Calculated properties

According to PBE, the (110) surface of Ni2GeSi in Pmm2 (9.1 Å film) has a density of states within about 0.2 eV of the Fermi level of 0.288 states/eV per atom.

At the r2SCAN level, the (001) surface of TiGeSi in C2/c (10.8 Å film) shows a density of states within about 0.2 eV of the Fermi level of 0.576 states/eV per atom.

At the r2SCAN level, a (110) slab of tetragonal Fe<sub>3</sub>Ni<sub>2</sub> in #139 (film thickness 7.1 Å) shows a density of states within about 0.2 eV of the Fermi level of 0.986 states/eV per atom, a spin polarisation near the Fermi level of -69.86 % and a largest spin moment on one atom of 3.166 μB.

According to PBE, fcc Co has a density of states within about 0.2 eV of the Fermi level of 1.131 states/eV per atom, a mean Fermi velocity of 3.823 10⁵ m/s, a spin polarisation near the Fermi level of -73.52 % and a largest spin moment on one atom of 1.692 μB. Measurements on Co (cubic close-packed (fcc), nanocrystalline, Fm-3m) find an ordered moment of 1.8 μB (film, 21.6 nm, for Co, 300 K, SQUID magnetometry).

According to PBE, a (0001) slab of hexagonal Pt<sub>2</sub>Sn<sub>3</sub> in #194 (film thickness 19.5 Å) has a density of states within about 0.2 eV of the Fermi level of 0.400 states/eV per atom.

According to RPBE, a (100) slab of tetragonal Li<sub>2</sub>Sn<sub>5</sub> in #127 (film thickness 10.2 Å) has a density of states within about 0.2 eV of the Fermi level of 0.501 states/eV per atom.

At the PBEsol level, monoclinic Ni<sub>3</sub>Zn<sub>2</sub>Sn<sub>2</sub> in #12 shows a density of states within about 0.2 eV of the Fermi level of 0.469 states/eV per atom.

At the LDA level, the (100) surface of GaAl in Aem2 (4.6 Å film) shows a density of states within about 0.2 eV of the Fermi level of 0.481 states/eV per atom.

At the PBEsol level, the (111) surface of Mn in Fm-3m (10.1 Å film) (remark: doubtful) shows a density of states within about 0.2 eV of the Fermi level of 1.274 states/eV per atom.

At the r2SCAN+rVV10 level, monoclinic PdTiMoSe<sub>6</sub> in #8 shows a density of states within about 0.2 eV of the Fermi level of 0.240 states/eV per atom.

At the PBE level, a (11-20)-cut slab of SrLa (ca. 8 Å thick) shows a density of states within about 0.2 eV of the Fermi level of 1.857 states/eV per atom.

At the r2SCAN level, a (010) slab of monoclinic TaAsP in #12 (film thickness 10.0 Å) shows a density of states within about 0.2 eV of the Fermi level of 0.246 states/eV per atom.

At the LDA+SOC level, hexagonal Cu<sub>3</sub>Sn in #194 shows a density of states within about 0.2 eV of the Fermi level of 0.256 states/eV per atom.

At the r2SCAN level, a (100) slab of tetragonal Pd<sub>4</sub>S in #114 (film thickness 5.1 Å) shows a density of states within about 0.2 eV of the Fermi level of 0.963 states/eV per atom.

According to PBEsol, the (110) surface of RuCoSi4 in C2/m (3.6 Å film) has a density of states within about 0.2 eV of the Fermi level of 0.669 states/eV per atom.

According to r2SCAN, a (101) slab of L10 PdZn (film thickness 4.4 Å) has a density of states within about 0.2 eV of the Fermi level of 0.301 states/eV per atom.